Calculated properties

[PBE0] post-perovskite CaPtO3: calculated band gap = 3.94 eV
[DFT-PBE] AlB2-type MgB2 [P6/mmm] (remark: the same as without the splitting, since it is a metal in PBE): highest zone-center phonon frequency with LO-TO splitting = 686 cm^-1
[HSE06+D3] rhombohedral BiI3: enthalpy of formation = -0.47 eV atom⁻¹; vs experiment: formation enthalpy -151 kJ/mol (298 K)
[DFT-PBE] CsBiGeS4 [P2_1/c]: enthalpy of formation = -0.67 eV atom⁻¹
[OFR2] Th2S3 [Pnma]: enthalpy of formation = -2.10 eV atom⁻¹; vs experiment: formation enthalpy -262 kcal/mol (298 K)
[LAK] Sm2Ti2O5S2 [I4/mmm]: mean atomic volume = 15.7 Å3/atom; vs experiment: volume 15.22 Å³/atom (diffraction)
[r2SCAN+D3] α-ZrSi: lattice constant a = 6.967 Å, lattice constant b = 3.775 Å, cell length c = 5.292 Å; vs experiment: a = 6.968, b = 3.778, c = 5.291 Å (diffraction, on the paper's own axes)
[DFT-PBEsol] ZrCl3 [P6_3/mcm]: lattice constant a = 6.722 Å; vs experiment: a = 6.36 Å (β-TiCl3 type, X-ray diffraction)
[DFT-r2SCAN] KY(TeO3)2 [Pnma]: mean atomic volume = 17.6 Å3/atom; vs experiment: volume 17.39 Å³/atom (298 K, diffraction)
[RPBE] Sr3Cu2Sc2O5S2 [I4/mmm]: lattice constant a = 4.128 Å, cell length c = 26.652 Å; vs experiment: a = 4.076, c = 25.985 Å (diffraction)
[BLYP] marcasite-type RuAs2 [Pnnm]: enthalpy of formation = -0.24 eV atom⁻¹
[DFT-HSE06] NdN [Fm-3m], at the r2SCAN geometry (remark: 4f levels left out): calculated band gap = 0.52 eV
[r2SCAN+rVV10] zinc-blende CdSe [F-43m]: mean atomic volume = 28.4 Å3/atom; vs experiment: CdSe (P63mc): volume 28.05 Å³/atom (diffraction)
[HSEsol] Bi2Ge3O9 [P6_3/m]: single-crystal elastic constant C33 = 75.4 GPa, single-crystal elastic constant C44 = 30.2 GPa, single-crystal elastic constant C66 = 48.1 GPa
[evGW0] Rb2TeI6 [Fm-3m], at the r2SCAN+rVV10 geometry: calculated minimum direct band gap = 2.87 eV
[BEEF-vdW] LuMnO3 [P63cm]: mean atomic volume = 12.4 Å3/atom; vs experiment: volume 11.98 Å³/atom (diffraction)